Li7TaO6 (R3), Si substituting for Li (site 3 of 3), 3.57% Si by r²SCAN (remark: doubtful: two programs disagree under PBEsol) → largest local spin magnetic moment μ_spin 0.360 Bohr magnetons
GdSeO3Cl (Pnma), (010) surface, 3.5 Å film by HSE06 → largest local spin magnetic moment μ_spin 6.910 Bohr magnetons
Mn₄SnO₈ (C2/m, #12) by optB88-vdW+U (remark: not the ground state) → largest local spin magnetic moment μ_spin 3.896 Bohr magnetons
UVC₂ (Pnma, #62), (100) surface plane, thickness t = 5.5 Å by PBEsol (remark: doubtful: differences from other cells or methods may come from unequal k-meshes, smearings or other settings) → largest local spin magnetic moment μ_spin 1.059 Bohr magnetons
Al2V2O7 (C2/c) by MGGAC → largest local spin magnetic moment μ_spin 1.041 Bohr magnetons
VMn3Se6 (R3) by HSE03 (remark: not the ground state) → largest local spin magnetic moment μ_spin 4.037 Bohr magnetons
Fr₄OCl₂ (I4/mmm, #139), phosphorus on the oxygen site (PO), 1/5 substitution by HSE06 (remark: doubtful: differences from other cells or methods may come from unequal k-meshes, smearings or other settings) → largest local spin magnetic moment μ_spin 0.319 Bohr magnetons
TlFeBr₃ (Pnma, #62), (010) surface plane, thickness t = 7.6 Å by HISS → largest local spin magnetic moment μ_spin 3.611 Bohr magnetons
Rb₃IrO₄ (I4/mmm, #139), platinum on the iridium site (PtIr), 1/4 substitution by r2SCAN+D3(BJ) → largest local spin magnetic moment μ_spin 0.975 Bohr magnetons
Ni₄ZnO₅ (C2/m, #12) by AK13 (remark: not the ground state) → largest local spin magnetic moment μ_spin 1.677 Bohr magnetons
inverse spinel cobalt orthotitanate (Imma, #74) by r²SCAN (remark: not the ground state) → largest local spin magnetic moment μ_spin 2.632 Bohr magnetons; vs experiment: Co2TiO4 (alloy, Fd-3m): ordered moment = 2.11 μB (for Co, 1.6 K, neutron powder diffraction)
Ga₂Al₅BAs₈ (Fmm2, #42), neutral arsenic-site vacancy (VAs) (site 2 of 4), 32-atom host supercell by r²SCAN → largest local spin magnetic moment μ_spin 0.140 Bohr magnetons
CsCuF₃ (P4/mbm, #127), (100) surface plane, thickness t = 9.7 Å by r²SCAN (remark: doubtful) → largest local spin magnetic moment μ_spin 0.770 Bohr magnetons
W5Cr3N8 (P3m1) by HISS → largest local spin magnetic moment μ_spin 2.145 Bohr magnetons
KCr₅S₈ (C2/m, #12) by r2SCAN+rVV10 (remark: not the ground state) → largest local spin magnetic moment μ_spin 2.907 Bohr magnetons
Na₂TiNi₂S₄ (C2/m, #12), (010) surface plane, thickness t = 5.2 Å by r²SCAN → largest local spin magnetic moment μ_spin 0.991 Bohr magnetons
K₂NaCrH₆ (Fm3̄m, #225), (110) surface plane, thickness t = 5.7 Å by r²SCAN → largest local spin magnetic moment μ_spin 3.018 Bohr magnetons
Li₂MnBr₄ (Cmmm, #65) by PBEsol → largest local spin magnetic moment μ_spin 4.480 Bohr magnetons
A-type yttrium(III) oxide (P3̄m1, #164), niobium on the yttrium site (NbY), 1/18 substitution by r²SCAN (remark: doubtful) → largest local spin magnetic moment μ_spin 1.143 Bohr magnetons
Ba₃VO₅ (I4/mcm, #140) by optPBE-vdW → largest local spin magnetic moment μ_spin 0.834 Bohr magnetons
Cd2MnSbO6 (C2/m) by r2SCAN+rVV10 (remark: not the ground state) → largest local spin magnetic moment μ_spin 3.452 Bohr magnetons
KBaSb (F4̄3m, #216), tellurium on the antimony site (TeSb), 1/8 substitution by r²SCAN (remark: doubtful) → largest local spin magnetic moment μ_spin 0.000 Bohr magnetons
TiMn₂O₆ (P3̄1m, #162), (101̄0) surface plane, thickness t = 8.3 Å by PBEsol (remark: not the ground state) → largest local spin magnetic moment μ_spin 2.355 Bohr magnetons
In2Ge2O7 (Fd-3m), Re substituting for Ge, 1 in 8 by HSE12s (remark: doubtful: differences from other cells or methods may come from unequal k-meshes, smearings or other settings) → largest local spin magnetic moment μ_spin 1.746 Bohr magnetons